When zincblende AlP (space group F-43m, No. 216) ((001) plane strained biaxially by +2.4%, remaining dimensions unchanged) is calculated with r2SCAN meta-GGA, the strain energy is 14.24 meV/atom and the mean in-plane stress σ∥ (positive = tensile) is 4.481 GPa.
When rhombohedral Y2C (space group R-3m, No. 166) (-1.5% [0001] uniaxial strain) is calculated with GGA-PBEsol, the a-axis length is 3.569 Å, the c lattice constant is 17.99 Å, the D_calc is 4.765 g/cc, the mean nearest-neighbor separation is 2.453 Å, the shortest C–neighbor distance in the first coordination shell is 2.453 Å and the longest C bond length in the first coordination shell is 2.453 Å. Measurements on unstrained Y2C (anti-CdCl2 type, R-3m) find a = 3.617, c = 17.96 Å.
When GeSi3 (space group P3m1) (-0.5% uniaxial strain along [0001]) is calculated with PET-OMAD-S (machine-learned potential), the mean atomic volume is 20.5 A^3/atom.
We ran PET-OMAD-S (machine-learned potential) on TaIrCu2 (space group P4/mmm) and found that its single-crystal elastic constant C44 is 89.42 GPa, its Voigt-Reuss-Hill Poisson ratio ν_VRH is 0.360, its longitudinal wave velocity of the polycrystalline aggregate is 4.618 km s⁻¹, its transverse wave speed cT in a polycrystalline solid is 2.158 km s⁻¹ and its elastic Debye temperature θD is 302.4 K.
We ran GGA-PBEsol on hexagonal Ru3Mo (space group P-6m2, No. 187) and found that its phonon-limited in-plane resistivity ρab at 300 K is 14.62 μΩ cm, its c-axis ρe-ph at 300 K is 19.54 μΩ cm, its λep is 0.732 and its electron mean free path λ (300 K) is 4.406 nm.
When w-InN is calculated with GFN1-xTB (tight binding), the mean atomic volume is 17.4 A^3/atom. Measurements on it find a volume of 15.39 Å³/atom (diffraction).
We ran PET-MAD-S 1.6 (machine-learned potential) on trigonal NbTiSi (space group P3m1, No. 156) and found that its mean atomic volume is 17.3 A^3/atom.
We ran PET-OMAD-S (machine-learned potential) on L12 SnPt3 (space group Pm-3m, No. 221) (12 GPa) (remark: without LO-TO splitting) and found that its ω_max(Γ) is 199 cm-1.
We ran PBE+D3 on rhombohedral AlGaN2 (space group R-3m, No. 166) ((11-20) plane strained biaxially by +2%, remaining dimensions unchanged) and found that its calculated Eg^dir is 2.464 eV.
We ran PET-OMAD-S (machine-learned potential) on alpha-MgH2 (space group P42/mnm) (-1% uniaxial strain along [110]) and found that its mean atomic volume is 10.0 A^3/atom. Experiment gives unstrained MgH2 (P42/mnm) a volume of 10.27 Å³/atom (diffraction).
We ran PET-OMAD-S (machine-learned potential) on cubic antiperovskite Ca3NSb (biaxial ε∥ = -1%, (111) plane) and found that its mean atomic volume is 21.8 A^3/atom. Measurements on unstrained Ca3NSb (Pm-3m) find a volume of 22.87 Å³/atom (diffraction).
When B1 MgS is calculated with PBEsol on HSE06 bands + spin-orbit coupling, the directionally averaged electron mobility at 300 K is 140.1 cm²/Vs.
When tetragonal ZnCdS2 (space group P-4m2, No. 115) (0.5 GPa) is calculated with r2SCAN meta-GGA, the calculated energy gap is 1.91 eV.
When B1 KF (5 GPa) is calculated with PET-OMAD-S (machine-learned potential) (remark: without LO-TO splitting), the ω_max(Γ) is 236 cm-1. In the lab, KF (Fm-3m) at ambient pressure shows a highest zone-centre phonon of 185.8 cm⁻¹.
When antifluorite Li2Se (space group Fm-3m) (-1.6% uniaxial strain along [001]) is calculated with r2SCAN meta-GGA, the mh* (harmonic average over directions) is 0.604 m_e, the strain energy is 0.939 meV/atom and the uniaxial stress σ (positive in tension) is -1.017 GPa.
We ran GGA-PBEsol on rhombohedral GaIn2ScN4 (space group R-3m, No. 166) and found that its single-crystal elastic constant C33 is 385.0 GPa, its single-crystal elastic constant C44 is 98.49 GPa, its Voigt-Reuss-Hill Poisson ratio ν_VRH is 0.270, its longitudinal wave velocity of the polycrystalline aggregate is 6.828 km s⁻¹, its transverse wave speed cT in a polycrystalline solid is 3.835 km s⁻¹ and its elastic Debye temperature θD is 564.5 K.
When tetragonal ZnSr2N2 (space group I4/mmm, No. 139) is calculated with PBE0@PBE, the calculated Eg^dir is 2.421 eV.
When trigonal AlIn2As3 (space group P-3m1, No. 164) is calculated with PET-OMAD-S (machine-learned potential), the bulk modulus K is 69 GPa.
When cubic Hg4Te3Se (space group P-43m, No. 215) is calculated with GGA-PBEsol, the bulk modulus K is 44 GPa.
When Ag2CuSn (space group I-4m2) is calculated with PET-MAD-S 1.6 (machine-learned potential) (remark: doubtful: it relaxed to a cell whose proportions differ from the given one's by over 8%), the bulk modulus K is 92 GPa.
We ran HSE06@PBE on tetragonal Bi2LuO4Br (space group P4/mmm, No. 123) (cell parameters taken from LuBi2O4Cl) and found that its calculated energy gap is 2.13 eV.
When B2 AuZn (space group Pm-3m) is calculated with PBE+D3, the density of states within about 0.2 eV of the Fermi energy is 0.238 states/eV per atom, the average electron speed at the Fermi level is 15.24 10⁵ m/s, the polarization-averaged intraband plasma energy is 9.410 eV and the direction-averaged resistivity scaling figure of merit (ρ0λ) is 8.271 10⁻¹⁶ Ω m².
When cubic BaCl2 (space group Fm-3m, No. 225) is calculated with DFT-LDA, the bulk modulus K is 39 GPa. In experiments on BaCl2 (Pnma), the bulk modulus is 47.2 GPa.
When rocksalt HfC (space group Fm-3m, No. 225) (4 GPa) is calculated with PET-MAD-S 1.6 (machine-learned potential) (remark: without LO-TO splitting), the ω_max(Γ) is 427 cm-1.